According to rigid-ion Morse (force field), ordered Ba₀.₇₅Sr₀.₂₅O in Pm3̄m, no. 221 has an average volume per atom of 19.9 Å³ per atom.
At the DFT-r2SCAN level, Ga₆AlN₇ in C2/m, no. 12 (+0.5% (100) biaxial strain) shows an effective mass of electrons of 0.26 m_0.
According to PBE+D4+SOC, CsCl-type CsBr in Pm3̄m, no. 221 has a computed energy gap of 4.43 eV. Experiment gives it a band gap of 7.5 eV (mean value).
At the PBEsol+D3(BJ) level, KHP₂O₆ in R32, no. 155 shows a computed energy gap of 0.19 eV.
At the DFT (LDA) level, Pb₁₃Si₃ in P3m1, no. 156 shows an average DOS within approximately ±0.4 eV of the Fermi level of 0.419 states/eV per atom.
At the rev-vdW-DF2 level, Pt2S3Se in P3m1 shows a length of lattice vector a of 3.607 Å, a c of 10.60 Å, a mass density of 7.865 g/cm3 and a mean nearest-neighbour (NN) spacing of 2.428 Å.
According to PET-OMat-S (machine-learned potential), TiO2-II in Pbcn (-1.2% biaxial strain in the (010) plane) has an average volume per atom of 10.4 Å³ per atom. When unstrained TiO2 (P42/mnm) is measured, the volume is 10.41 Å³/atom (diffraction).
At the SevenNet-0 (machine-learned potential) level, ZrGeO₄ in P4/nbm, no. 125 shows a G_Hill of 70.33 GPa, an E_VRH of 191.0 GPa, a Hill-averaged Poisson ratio of 0.357, a polycrystalline P-wave velocity of 7.348 km/s, an aggregate shear-wave velocity V_S of 3.460 km/s and an elastic Debye temperature θ_D of 525.6 K.